[r2SCAN+rVV10] Be(BF4)F (Cc): V/N = 11.3 Å^3/atom
[r2SCAN meta-GGA] Li16Sr6AgSi6 (Fm-3m): V/N = 21.0 Å^3/atom
[r2SCAN meta-GGA] HT-clinoenstatite MgSiO3: V/N = 10.8 Å^3/atom [observed: MgSiO3 (Pbca): volume = 10.43 Å³/atom (diffraction)]
[r2SCAN meta-GGA] NaSnP (P6_3mc): V/N = 25.6 Å^3/atom